Calculated properties

Task: estimate the HSE12s result for SrCaAu$_2$Zn$_2$(11-20) (P-3m1) (6.8 Å film).
Answer: computed band gap E$_g$ 0.00 eV

Task: estimate the r2SCAN result for a neutral Li interstitial in LaCoO3 (R-3c) (40-atom cell).
Answer: largest host-atom relaxation distance 0.485 Å

Q: What does r²SCAN+SOC give for La$_3$Sc$_2$Ge$_3$ (P6$_3$/mcm)?
A: The near-Fermi-level density of states (DOS, window half-width ≈ 0.4 eV) is 0.986 states/eV per atom.

Task: estimate the HSEsol result for Zn$_6$InGa$_8$(0001) (R-3) (9.4 Å film) (remark: doubtful: it includes the strain energy of another functional's geometry).
Answer: surface energy γ 0.61 J m⁻²

Measurements on CdZn3O4 (alloy, P63mc) find a band gap of 2.46 eV (film, near-band-edge luminescence).
Q: What does DSH give for CdZn3O4 (P21)?
A: The computed largest eigenvalue gap in the neighborhood of the Fermi level is 2.978 eV and the computed energy of the lowest unoccupied state relative to the highest occupied state is 2.978 eV.

Task: estimate the PBEsol result for Zr$_4$CN(110) (I4$_1$md) (8.1 Å film).
Answer: electron work function 3.14 eV

Task: estimate the PBEsol result for the (010) surface of CsAsH (C2/m) (5.6 Å film).
Answer: CBM depth below vacuum 0.95 eV

Q: What does HSEsol give for CuGe$_2$As$_3$(010) (Cc) (17.8 Å film)?
A: The surface energy γ is 0.78 J m⁻².

Task: estimate the LDA result for Hf$_4$InC$_2$Sb(11-20) (P-6m2) (5.0 Å film).
Answer: computed band gap E$_g$ 0.00 eV

Q: What does optB88-vdW give for Ir$_2$AuSi$_2$(101) (I4/mmm) (3.5 Å film)?
A: The electron work function is 4.42 eV.

Q: What does r2SCAN give for Ga$_2$AlB$_5$N$_8$ (R3m)?
A: The ΔE$_f$ is -0.80 eV atom⁻¹.

Q: What does MACE-MPA-0 (machine-learned potential) give for Co$_3$OsGa (Cm)?
A: The bulk elastic modulus is 182 GPa.